- Mo2SnHfO10 (P-1): MACE-MPA-0 (machine-learned potential) softest optical mode frequency at q = 0 (negative if unstable) 44.87 1/cm
- Cd2Pb4Se5Te (P-3m1): r2SCAN K_0 54 GPa
- Nb2LaSi2C (P4/mmm): MACE-MPA-0 (machine-learned potential) G_VRH 74.75 GPa, E_VRH 192.4 GPa, elastic tensor component C11 306.3 GPa, elastic tensor component C12 122.6 GPa, elastic tensor component C13 88.03 GPa, elastic tensor component C33 192.3 GPa
- YMgNO (Pca2_1): PBEsol mean atomic volume 12.6 Å³ per atom
- Pd4La2GeSb3 (P-4m2): mBEEF mean atomic volume 21.5 Å³ per atom
- La3GdO (P4/mmm): PBEsol elastic tensor component C33 91.54 GPa, elastic tensor component C44 38.78 GPa, maximum site-projected spin moment 7.285 μ_B, ν_VRH 0.253, polycrystalline longitudinal sound velocity 3.640 km/s, transverse wave speed c_T in a polycrystalline solid 2.094 km/s
- lithium orthoantimonate (C2/m): QSGW calculated smallest valence-to-conduction band gap at the same k-point 6.234 eV
- Co2NiAgAl4 (Pmm2): PBEsol (remark: without LO-TO splitting) highest phonon wavenumber at q = 0 (without LO–TO splitting) 383 1/cm
- Cs2TlCl5 (I4mm): PBEsol hole effective mass m_h* harmonically averaged over directions 2.018 mₑ, G_VRH 3.18 GPa, E_VRH 8.65 GPa, elastic tensor component C11 14.80 GPa, elastic tensor component C12 7.42 GPa
- Nb4Ta2Mo (C2/m): r2SCAN mean atomic volume 17.6 Å³ per atom
- A15 SnTa3, under biaxial strain of -2% in the (110) plane: CHGNet 0.3.0 (machine-learned potential) mean atomic volume 18.7 Å³ per atom [experiment: unstrained SnTa3 (Pm-3n): volume 18.36 Å³/atom (diffraction)]
- AgRhMg5 (P4/mmm): r2SCAN+SOC mean atomic volume 19.6 Å³ per atom
- Sr2CoO2ClI (I4mm): LDA average DOS within approximately ±0.2 eV of the Fermi level 0.800 states/eV per atom, degree of spin polarisation around E_F -89.40 %, maximum site-projected spin moment 2.096 μ_B
- calcium wolframate (R-3m): PBEsol formation energy per atom -2.49 eV per atom [experiment: CaWO4 (scheelite, I41/a): formation enthalpy -1645.2 kJ/mol (298.15 K)]
- In3AlP3As (P3m1), -2.25% biaxial strain in the (0001) plane: PBEsol CBM effective mass 0.07 mₑ
- Sr3CaS4 (P4/mmm): r2SCAN (remark: without LO-TO splitting) highest phonon wavenumber at q = 0 (without LO–TO splitting) 283 1/cm
- NbZrN2 (P-6m2): MACE-MPA-0 (machine-learned potential) mean atomic volume 11.4 Å³ per atom
- PtPu (Cmcm): r2SCAN magnetic moment 2.66 μB/atom [experiment: saturation moment per atom 0.11 μB (magnetisation)]
- langasite-type SnGa5La3O14: vdW-DF3-opt1 calculated smallest valence-to-conduction band gap at the same k-point 3.531 eV [experiment: band gap 4.6 eV (langasite family)]
- PtNbSe2Te2 (P-3m1): vdW-DF-cx average DOS within approximately ±0.2 eV of the Fermi level 0.432 states/eV per atom
- Pt2HfSe3Te3 (P3m1): optB88-vdW mean atomic volume 25.9 Å³ per atom
- GaNiAgSc (P-6m2): TM average DOS within approximately ±0.2 eV of the Fermi level 0.521 states/eV per atom
- Al5NbW2 (I4/mmm): r2SCAN K_0 167 GPa
- PdCo2GeSi2 (P4/mmm), at a pressure of 12 GPa: optB86b-vdW average DOS within approximately ±0.2 eV of the Fermi level 0.667 states/eV per atom, degree of spin polarisation around E_F -35.80 %, maximum site-projected spin moment 0.434 μ_B
- PtAuO2 (P2/m): TM average DOS within approximately ±0.2 eV of the Fermi level 0.369 states/eV per atom
- ZnCo3Re2 (P-3m1): PBEsol (remark: doubtful: this method may have relaxed the cell to another structure than the given one) average DOS within approximately ±0.4 eV of the Fermi level 0.889 states/eV per atom, degree of spin polarisation around E_F 12.60 %, maximum site-projected spin moment 1.036 μ_B
- Al5AgW2Nb (C2), under biaxial strain of +1% in the (100) plane: MACE-MPA-0 (machine-learned potential) strain energy E_s 1.058 meV atom⁻¹, average in-plane stress (tensile positive) 1.365 GPa
- Cr8Co6PdPt (P2/m): PBEsol mean atomic volume 11.9 Å³ per atom
- VRu2O6 (P-42_1m): rMS-RPBEl calculated band gap E_g 0.00 eV
- Mg3Pb3S2Se4 (Cm): r2SCAN mean atomic volume 30.3 Å³ per atom
- Li2CdSiTe4 (I-42m), -2.25% uniaxial strain along [001]: PET-OMat-S (machine-learned potential) mean atomic volume 30.9 Å³ per atom
- Mo4RuNb (Cmmm): vdW-DF-cx mean atomic volume 15.4 Å³ per atom